Co₄CuNi₃ (space group #47), uniaxial strain ε = +3% along [010] / PBEsol / theoretical band gap Eg 0.00 eV
In₂O₆SnZr (space group #155) / HSE06@PBE / theoretical band gap Eg 2.49 eV
TlPbI3 (space group Pm-3m), at 2 GPa / HSE06 / theoretical band gap Eg 1.63 eV; vs experimental value: TlPbI3 (Cmcm) at ambient pressure: band gap 2.23 eV (powder, 295 K, diffuse reflectance)
ordered W₀.₂₅Mo₀.₇₅Se₀.₇₅Te₁.₂₅ (space group #156) / HSE06@PBE / theoretical band gap Eg 1.00 eV